{"compound": "NaCdIrH₆", "space_group": "No. 216", "method": "RPA@r2SCAN", "E_f [eV/atom]": -0.17}
{"compound": "MgLaPd₂Ge₂", "space_group": "No. 164", "method": "SevenNet-l3i5 (machine-learned potential)", "C44 [GPa]": 25.96, "Poisson's ratio ν_H in the Hill approximation": 0.379, "longitudinal wave speed c_L in a polycrystal [km/s]": 4.050, "v_t (polycrystal) [km/s]": 1.789, "θ_D^el [K]": 222.8}
{"compound": "ScNbO₄", "space_group": "No. 12", "method": "SCAN+rVV10", "theoretical minimum direct band gap [eV]": 4.252, "observed": "ScNbO4 (monoclinic wolframite-type, P2/c): band gap 4.8 eV (powder, UV-vis diffuse reflectance)"}
{"compound": "RhScBr₆", "space_group": "No. 5", "method": "r2SCAN+D3(BJ)", "remark": "doubtful", "m_e* [m_0]": 2.51}
{"compound": "TaMoS3Te", "space_group": "P3m1", "method": "LDA", "E_f [eV/atom]": -0.96}
{"compound": "AuPd₅As", "space_group": "No. 123", "method": "r²SCAN", "electron-phonon resistivity at 300 K [μΩ cm]": 8.5}
{"compound": "wurtz-stannite Cu₂CdSiSe₄", "system": "+1% uniaxial strain along [100]", "method": "r²SCAN", "lowest optical phonon frequency at Γ (imaginary shown as negative) [cm^-1]": 40.61}
{"compound": "Pd2Mg3", "space_group": "P-3m1", "method": "SG4", "density of states within about 0.2 eV of the Fermi energy [states/eV per atom]": 0.383, "G_Hill [GPa]": 31.38, "E_Hill [GPa]": 82.69, "C11 [GPa]": 115.3, "C12 [GPa]": 61.34, "C13 [GPa]": 46.88}
{"compound": "SnPbInI₇", "space_group": "No. 8", "method": "GGA-PBEsol", "remark": "doubtful", "m_e* [m_0]": 0.66}
{"compound": "CaMn2As2", "space_group": "P-3m1", "system": "+2% biaxial strain in the (0001) plane", "method": "r²SCAN", "remark": "not the ground state", "density of states within about 0.2 eV of the Fermi energy [states/eV per atom]": 0.236, "near-E_F spin polarization [%]": -55.85, "maximum spin magnetic moment on a single atom [Bohr magnetons]": 4.496, "energy relative to the unstrained structure [meV/atom]": 6.664, "mean in-plane stress (negative in compression) [GPa]": 2.419}
{"compound": "SrZn2Ag3", "space_group": "P6/mmm", "method": "TM", "theoretical energy band gap [eV]": 0.00}
{"compound": "ZrNi₂Si₂", "space_group": "No. 139", "system": "at 2.5 GPa", "method": "GGA-PBEsol", "cell volume per atom [A^3/atom]": 13.2, "observed": "ZrNi2Si2 (I4/mmm) at ambient pressure: volume 13.61 Å³/atom (diffraction)"}
{"compound": "AlAsTe₂", "space_group": "No. 160", "method": "GGA-PBEsol", "remark": "without LO-TO splitting", "highest phonon wavenumber at q = 0 (without LO–TO splitting) [cm^-1]": 240}
{"compound": "TiTa₂W₃", "space_group": "No. 123", "method": "PET-MAD-S 1.6 (machine-learned potential)", "remark": "without LO-TO splitting", "highest phonon wavenumber at q = 0 (without LO–TO splitting) [cm^-1]": 263}
{"compound": "wurtzite CdO", "system": "started as wurtzite", "method": "GGA-PBEsol", "cell volume per atom [A^3/atom]": 16.2, "observed": "CdO (Fm-3m): volume 12.95 Å³/atom (diffraction)"}
{"compound": "Mg3ZnO4", "space_group": "P3m1", "method": "HSE", "theoretical energy band gap [eV]": 3.74}
{"compound": "Ni₂AuGa", "space_group": "No. 123", "method": "GGA-PBEsol", "lowest optical phonon frequency at Γ (imaginary shown as negative) [cm^-1]": 102.5, "phonon-limited in-plane resistivity ρ_ab at 300 K [μΩ cm]": 33.07, "c-axis electron-phonon resistivity at 300 K [μΩ cm]": 24.14, "electron-phonon coupling strength λ": 0.136, "electronic mean free path ℓ at 300 K [nm]": 11.29}
{"compound": "Rb₂PdF₃Cl", "space_group": "No. 38", "method": "GGA-PBEsol", "bulk modulus B_0 [GPa]": 18}
{"compound": "ε-TiO", "method": "PBEsol+DMFT", "largest screened d-shell local moment in the paramagnetic phase [Bohr magnetons]": 0.000, "max. d-shell μ_inst [Bohr magnetons]": 1.476, "QP mass enhancement": 1.212}
{"compound": "TiV₂Mo₉", "space_group": "No. 71", "method": "GGA-PBEsol", "E_f [eV/atom]": -0.11}
{"compound": "In2TaNbO8", "space_group": "P2", "system": "+1.5% biaxial strain in the (010) plane, other dimensions held", "method": "r²SCAN", "energy relative to the unstrained structure [meV/atom]": 7.310, "mean in-plane stress (negative in compression) [GPa]": 6.261}
{"compound": "ZnSiO3", "space_group": "R-3c", "method": "GGA-PBEsol", "theoretical minimum direct band gap [eV]": 2.655}
{"compound": "LaFBr₂", "space_group": "No. 194", "method": "OFR2", "remark": "doubtful: it includes the strain energy of another functional's geometry", "E_f [eV/atom]": -2.99}
{"compound": "HfZr2Au", "space_group": "P4/mmm", "method": "GGA-PBEsol", "C13 [GPa]": 110.1, "C33 [GPa]": 157.7, "C44 [GPa]": 78.98, "Poisson's ratio ν_H in the Hill approximation": 0.322, "longitudinal wave speed c_L in a polycrystal [km/s]": 4.129, "v_t (polycrystal) [km/s]": 2.116}